First-principles data

At the SevenNet-l3i5 (machine-learned potential) level, MgSiAs2 in Pna21 shows a cell volume per atom of 24.2 Å³/atom.

At the SevenNet-l3i5 (machine-learned potential) level, Zr2SnSrO6 in P4/mmm shows a cell volume per atom of 14.8 Å³/atom.

At the GGA-PBE level, CrZrSb2 in P-3m1 (remark: not the ground state) shows an average DOS within approximately ±0.2 eV of the Fermi level of 0.621 states/eV per atom, an average electron speed at the Fermi level of 3.593 10⁵ m/s, a spin polarization around the Fermi energy of 25.57 % and a highest spin moment of any atom of 2.779 Bohr magnetons.

At the LDA level, CrY2CaO6 in R-3 shows a magnetization M of 0.20 μB/atom.

According to SCAN, Si4Ge3C in P-43m has a theoretical energy gap of 0.00 eV.

At the GGA-PBEsol level, SiSn in Pmma (-0.8% biaxial strain in the (001) plane) shows an a-axis length of 4.120 Å, a cell parameter along the b axis of 4.215 Å, a lattice parameter c of 6.070 Å, a density of 4.625 g/cm³, an average nearest-neighbor distance ⟨dNN⟩ of 2.499 Å and a minimum distance from Si to its nearest neighbors of 2.417 Å.

At the GGA-PBEsol level, a two-dimensional structure of GeSe (-1% biaxial strain in its plane) (remark: without LO-TO splitting) shows an ω_max(Γ) of 235 cm-1.

At the rev-vdW-DF2 level, h-BN in P63/mmc (-0.75% biaxial strain in the (0001) plane) shows an a-axis length of 2.491 Å, a lattice parameter c of 6.540 Å, a density of 2.345 g/cm³, an average nearest-neighbor distance ⟨dNN⟩ of 1.438 Å, a minimum distance from N to its nearest neighbors of 1.438 Å and a distance from N to its farthest first-shell neighbor of 1.438 Å. As measured, unstrained BN (hexagonal, P63/mmc) has a density of 2.29 g/cm³ (specific gravity, displacement). As measured, unstrained BN (hexagonal, graphite type, P63/mmc) has a = 2.51, c = 6.69 Å (298 K).

At the r²SCAN+D3(BJ) level, GaBAsSb in Pmm2 shows a theoretical energy gap of 0.00 eV.

According to PET-MAD-S 1.6+D3(BJ) (machine-learned potential), Ru4Ge3Si in R3 has a second-order elastic constant C44 of 59.55 GPa.

According to GGA-PBE, TiLa2CaO6 in P21/c has a theoretical energy gap of 3.31 eV.

At the PET-OMAD-S (machine-learned potential) level, BiPb2Hf2Sr2 in Cc shows a bulk modulus B0 of 45 GPa.

At the r²SCAN level, Ti7HfSi8 in Cm shows a heat of formation of -0.80 eV per atom.

According to GGA-PBE, GaScYN3 in P3m1 has a directionally averaged hole effective mass (harmonic mean) of 0.628 m₀.

According to MACE-MPA-0 (machine-learned potential), NiCoGeSi in P21/m (-1% biaxial strain in the (010) plane) has an elastic strain energy of 1.033 meV atom⁻¹ and a mean in-plane normal stress in the tension-positive convention of -1.309 GPa.

According to LDA, Ga3InSc2N6 in Amm2 has a theoretical direct gap Eg,dir of 0.732 eV.

At the GGA-PBE level, Ni6MoSi6 in P6/mmm shows a lowest ω_opt(Γ) (< 0 if imaginary) of -72.56 cm-1.

According to r²SCAN, Ru5Mo3 in Pmm2 (+3% biaxial strain in the (001) plane) has a cell volume per atom of 14.8 Å³/atom.

According to PET-OMat-S (machine-learned potential), W3MoGe2Si6 in C2/m (-1% biaxial strain in the (100) plane) has a cell volume per atom of 13.9 Å³/atom.

At the MACE-MPA-0+D3(BJ) (machine-learned potential) level, LaYS3 in P3m1 (+1% uniaxial strain along [11-20], other dimensions held) shows a lowest ω_opt(Γ) (< 0 if imaginary) of 72.45 cm-1.

According to PBE+D3(BJ), MoSnS4 in Cm (+1.6% uniaxial strain along [010], other dimensions held) has an average DOS within approximately ±0.2 eV of the Fermi level of 0.317 states/eV per atom, an elastic strain energy of 1.855 meV atom⁻¹ and a uniaxial tensile stress (negative in compression) of 2.135 GPa.

At the LDA level, NbTa2TiN4 in R3m shows a theoretical energy gap of 0.00 eV.

At the PBE+U level, GdYNi10 in Pmmm shows a highest spin moment of any atom of 6.930 Bohr magnetons.

At the GGA-PBE level, Ga2S3 in R-3c (+1.2% biaxial strain in the (0001) plane) (remark: without LO-TO splitting) shows an ω_max(Γ) of 337 cm-1. In experiments on unstrained Ga2S3 (Cc), the highest zone-centre phonon is 407 cm⁻¹ (powder, Raman scattering).